Simulation summary

Pb₂HfZrO₆ [P4/mmm, #123], at 6 gigapascals / GW (G0W0@PBE) / calculated E_gap: 2.73 eV
rock-salt KCl [Fm-3m] / GW (G0W0@PBE) / calculated E_gap: 8.14 eV [observed: band gap 8.2 eV]
LiAuGa2 [Fm-3m], on the lattice of LiIrGa2 / r2SCAN meta-GGA / calculated E_gap: 0.00 eV
TiO2 [P3221], +2.4% biaxial strain in the (11-20) plane / HSE06 hybrid DFT / calculated E_gap: 4.96 eV [observed: unstrained TiO2 (phase not stated): band gap 3.0 eV (298 K)]
GaAlAsP [Pm, #6], uniaxial strain ε = -1.5% along [010] / HSE06@PBE / calculated E_gap: 1.73 eV
YBCO (YBa2Cu3O7), +1% uniaxial strain along [100] / WC / calculated E_gap: 0.00 eV
LiBeAs [P4/nmm] / WC / calculated E_gap: 1.07 eV
Ga₂TeSe [P3m1, #156], +1.6% biaxial strain parallel to (0001), zero out-of-plane strain / GW (G0W0@PBE) / calculated E_gap: 0.66 eV [observed: GaTe0.5Se0.5 (alloy, monoclinic, C2/m): band gap 1.8 eV (nanostructure, photoluminescence)]
Ba2ZrSnO6 [P4/mmm] / WC / calculated E_gap: 1.83 eV [observed: BaZr0.5Sn0.5O3 (alloy, Pm-3m): band gap 4.2 eV (UV-vis diffuse reflectance at room temperature)]
CuRu₂P₂I₂ [F-43m, #216], uniaxial strain ε = +0.5% along [111] / GGA-PBE / calculated E_gap: 0.00 eV
NaAg₃I₄ [P-43m, #215], (001) in-plane biaxial strain of -1.5% / HSE06@PBE / calculated E_gap: 2.87 eV
antimony sulfoiodide (SbSI) [P2₁/m, #11], uniaxial strain ε = -1% along [100] / HSE06@PBE / calculated E_gap: 1.98 eV [observed: unstrained SbSI (phase not stated): optical gap 2.0 eV (approximate, intrinsic absorption edge)]
CuPt-ordered Ga₂PAs [R3m, #160], fixed Al₂PAs cell / DFT-LDA / calculated E_gap: 0.55 eV [observed: unstrained GaP0.5As0.5 (alloy, F-43m): band gap 2.05 eV]
Ge₂Sc₂S₂Te₃ [Cm, #8] / HSE06 hybrid DFT / calculated E_gap: 1.31 eV
KTi₂CP [P4mm, #99], (110) in-plane biaxial strain of -0.75% / GGA-PBEsol / calculated E_gap: 0.00 eV
Zn4Bi2S [P4/mmm] / GGA-PBEsol / calculated E_gap: 0.00 eV
CuPt-type InAlP₂, uniaxial strain ε = +0.75% along [11-20] / HSE06@PBE / calculated E_gap: 2.06 eV [observed: Al0.5In0.5P (alloy, F-43m): smallest direct gap 2.61 eV (film, 6e+17 carriers per cm³, p-type cladding layer in laser structure, photoreflectance)]
fluorite hafnium oxide / PBE0@PBE / calculated E_gap: 6.36 eV [observed: HfO2 (phase not stated): band gap 5.8 eV (approximate value)]
calcium titanate (CaTiO₃) [P4mm, #99] / rev-vdW-DF2 / calculated E_gap: 2.05 eV [observed: CaTiO3 (Pnma): band gap 3.4 eV (ceramic, approximate)]
y-yttrium disilicate / r2SCAN+D3(BJ) / calculated E_gap: 6.03 eV
MoSeTe [P-6m2, #187], shear strain of +5.4% between the [11-20] and [1-100] directions / optB88-vdW (remark: doubtful: the gap is so narrow that the bands may be crossed or inverted) / calculated E_gap: 0.12 eV
wurtzite aluminum arsenide / HSE03 / calculated E_gap: 2.23 eV [observed: AlAs (F-43m): band gap 2.16 eV (298 K)]
Hg2Zn2SeSTe2 [P3m1] / HSE06 hybrid DFT / calculated E_gap: 0.61 eV
Rb2NaScF6 [Fm-3m] / HSE06 hybrid DFT / calculated E_gap: 9.31 eV